* Heusler Ni2MnIn: PBE energy of formation -0.08 eV per atom [observed: formation enthalpy = -97.99 kJ/mol (298 K, direct reaction calorimetry)]
* alpha-MnMoO4: r2SCAN+D4 energy of formation -2.17 eV per atom [observed: formation enthalpy = -284.8 kcal/mol (298 K, solution calorimetry)]
* pyrite-type ZnS2: PBE0 energy of formation -0.50 eV per atom
* K2Au2SnS4 (P-1): PBE+D3 energy of formation -0.69 eV per atom
* NaSb (P21/c): vdW-DF3-opt2 energy of formation -0.34 eV per atom [observed: formation enthalpy = -66.2 kJ/mol]
* HfNiSn half-Heusler: revPBE+D3 energy of formation -0.63 eV per atom
* Y-124 (Ba2YCu4O8): LDA energy of formation -1.98 eV per atom
* HgCr2Se4 (Fd-3m): optB86b-vdW energy of formation -0.42 eV per atom
* Ba2SmInSe5 (Cmc21): LDA energy of formation -1.66 eV per atom
* diopside (CaMgSi2O6): vdW-DF-cx energy of formation -3.05 eV per atom [observed: formation enthalpy = -3206.2 kJ/mol (diopside, 298 K)]
* YAu2 (I4/mmm): PET-OMATPES (a learned potential that was trained on r2SCAN), at its own relaxed structure and not DFT's energy of formation -0.93 eV per atom [observed: formation enthalpy = -253.8 kJ/mol (high-temperature direct synthesis calorimetry)]
* B1 PbS: PBE energy of formation -0.55 eV per atom [observed: formation enthalpy = -100.4 kJ/mol (298 K)]
* CsPbI2Br (Pnma): RPBE energy of formation -1.14 eV per atom
* TbMnO3 (Pnma): r2SCANh energy of formation -3.06 eV per atom
* alpha-CdSO4 (Pmn21): MS2 energy of formation -1.38 eV per atom [observed: formation enthalpy = -935 kJ/mol (298 K)]
* BaEu2ZnO5 (Pnma): PBEsol energy of formation -2.60 eV per atom
* CdSnP2 chalcopyrite: optB86b-vdW energy of formation -0.09 eV per atom [observed: formation enthalpy = -89.8 kJ/mol, or -0.233 eV/atom]
* Hg2SO4 (P2/c): HSEsol energy of formation -1.06 eV per atom [observed: formation enthalpy = -175 kcal/mol (298 K)]
* NaCl-type SrTe: r2SCAN energy of formation -2.04 eV per atom
* Co2FeSi (Fm-3m): HSE06+D3 energy of formation -0.57 eV per atom [observed: formation enthalpy = -154 kJ/mol (powder, 298 K, high-temperature direct synthesis calorimetry)]
* GdRh2Si2 (I4/mmm): B3LYP energy of formation -1.16 eV per atom
* CsCl-type TiCo: RPBE energy of formation -0.39 eV per atom [observed: formation enthalpy = -82.6 kJ/mol, or -0.428 eV/atom (298 K, direct synthesis calorimetry)]
* TaV2 Laves phase (Fd-3m): r2SCAN energy of formation -0.12 eV per atom
* zinc-blende AlP (F-43m): revPBE energy of formation -0.63 eV per atom [observed: formation enthalpy = -164.5 kJ/mol (298 K, relative to white phosphorus)]
* YCd4O(BO3)3 (Cm): revTPSS energy of formation -2.02 eV per atom
* LuN (Fm-3m): HSE06 energy of formation -1.87 eV per atom [observed: formation enthalpy = -72.2 kcal/mol (NaCl type)]
* Ni3TeO6 (R3): HSE06 energy of formation -1.32 eV per atom [observed: formation enthalpy = -1265 kJ/mol (powder, 298 K, transpiration vapour pressure)]
* spinel CdIn2S4: PBE0 energy of formation -0.75 eV per atom
* Bi12GeO20 (I23): HSE06 energy of formation -1.19 eV per atom
* CdSb-type ZnAs: r2SCAN energy of formation -0.20 eV per atom
* Mn5Si3O12 (Ia-3d): B3LYP energy of formation -2.46 eV per atom
* C11b Hf2Cu: BEEF-vdW, with its ensemble's spread energy of formation -0.16 eV per atom